First-principles data

* tetragonal ZrCuSiAs [#129]: r2SCAN+rVV10 cell volume per atom 16 Å³/atom
* orthorhombic SiSeS [#24]: HSE cell volume per atom 25 Å³/atom
* LaAgSn2O6 [Pmn21]: r²SCAN cell volume per atom 13 Å³/atom
* monoclinic BiScO4 [#13]: r²SCAN cell volume per atom 13 Å³/atom
* monoclinic Cs2LiSbS4 [#5]: r²SCAN cell volume per atom 33 Å³/atom
* hexagonal Ba2SrI6 [#189]: r2SCAN+rVV10 cell volume per atom 40 Å³/atom
* orthorhombic indium(I) bromide [#63]: optB86b-vdW cell volume per atom 32 Å³/atom; vs expt.: volume = 32.67 Å³/atom (diffraction)
* trigonal K7Li8Sb3 [#164]: r²SCAN cell volume per atom 39 Å³/atom
* Zr2CSe MAX phase [P63/mmc]: GGA-PBEsol cell volume per atom 16 Å³/atom
* Na2SrPb [Pnma]: r²SCAN cell volume per atom 34 Å³/atom
* orthorhombic ThAl3C [#63]: r²SCAN cell volume per atom 18 Å³/atom
* cubic rubidium hexaboride [#221]: r²SCAN cell volume per atom 11 Å³/atom
* KTlSe [P21/m]: r²SCAN cell volume per atom 35 Å³/atom
* hexagonal LiSrP [#194]: r²SCAN cell volume per atom 22 Å³/atom
* ZrTa2 [I4/mmm]: r2SCAN+rVV10 cell volume per atom 20 Å³/atom
* monoclinic BaGa2Ge2O8 [#15]: r²SCAN cell volume per atom 16 Å³/atom; vs expt.: volume = 15.65 Å³/atom (diffraction)
* triclinic KTaSiS5 [#1]: r2SCAN+rVV10 cell volume per atom 23 Å³/atom
* orthorhombic GaTeI [#58]: r2SCAN+rVV10 cell volume per atom 35 Å³/atom
* monoclinic ZrGeTe3Se [#11]: r2SCAN+rVV10 cell volume per atom 29 Å³/atom
* LaTcB [P4/nmm]: GGA-PBEsol cell volume per atom 17 Å³/atom
* tetragonal strontium orthotitanate [#123]: r²SCAN cell volume per atom 14 Å³/atom; vs expt.: Sr2TiO4 (I4/mmm): volume = 13.58 Å³/atom (diffraction)
* tetragonal Na16In2S7 [#139]: r2SCAN+rVV10 cell volume per atom 23 Å³/atom
* orthorhombic BeAuF3 [#24]: r²SCAN cell volume per atom 13 Å³/atom
* YTaB4 [Cmmm]: r²SCAN cell volume per atom 11 Å³/atom